HfZr$_{2}$TiSi$_{8}$ (Amm2) / GGA-PBEsol / volume: 15.6 Å³/atom
ordered Sn$_{0.5}$Ge$_{0.5}$ (P6$_{3}$mc) / DFT-LDA / volume: 27.6 Å³/atom
altaite (PbTe), -1% equibiaxial strain in (001) / PET-OMat-S (machine-learned potential) / volume: 34.9 Å³/atom; vs experiment: unstrained PbTe (Fm-3m): volume 33.60 Å³/atom (diffraction)
InGaTeSe (P2/m), at 1 GPa / GGA-PBE / volume: 25.9 Å³/atom
WMo3S3Se5 (P3m1), -3.6% biaxial strain in the (0001) plane / GFN1-xTB (tight binding) (remark: doubtful: it relaxed to a cell whose proportions differ from the given one's by over 8%) / mean electron effective mass: 1.04 m_e
ordered Zr$_{0.5}$Ti$_{0.5}$ (Pm$\bar{3}$m) / DFT-LDA / density of states within about 0.2 eV of the Fermi level: 2.171 states/eV per atom / mean Fermi velocity: 3.069 10⁵ m/s
Li7Pb2 (Cmmm) / revPBE / density of states within about 0.4 eV of the Fermi level: 0.192 states/eV per atom
VNbCN (R3m) / BLYP (remark: doubtful: it includes the strain energy of another functional's geometry) / formation energy: -0.75 eV/atom
ordered Sn$_{0.1}$Si$_{0.9}$ (I$\bar{4}$), with the lattice vectors of GeSi$_{9}$ / SevenNet-0 (machine-learned potential) / lowest optical phonon at the zone centre (negative if imaginary): 114.7 cm⁻¹
In$_{4}$AlAs$_{2}$Sb$_{3}$ (Cm) / GGA-PBEsol / formation energy: -0.13 eV/atom
Ta$_{2}$O$_{5}$ (Cm) / GGA-PBE / formation energy: -2.80 eV/atom; vs experiment: Ta2O5 (phase not stated): formation enthalpy -2090 kJ/mol (298 K)
Pb$_{2}$SbAsTe$_{5}$ (P3m1) / HSE / calculated smallest direct gap: 0.492 eV
FeOCl-type TiNBr, +1.5% equibiaxial strain in (001) / LDA+U / calculated smallest direct gap: 0.882 eV
TiSn$_{2}$SiO$_{8}$ (P3m1), at p = 4 GPa / GGA-PBEsol (remark: doubtful) / hole mass (harmonic mean over directions): 3.045 m_e
quartz-type AlAsO$_{4}$ / GGA-PBEsol (remark: doubtful) / formation energy: -2.03 eV/atom; vs experiment: formation enthalpy -1431.1 kJ/mol (298.15 K)
Co$_{2}$FeSi (Fm$\bar{3}$m) / WC / mean Fermi velocity: 2.551 10⁵ m/s / largest spin moment on one atom: 2.691 μB; vs experiment: ordered moment 2.6 μB (L2_1 full Heusler, for Fe, 300 K, XMCD at L2)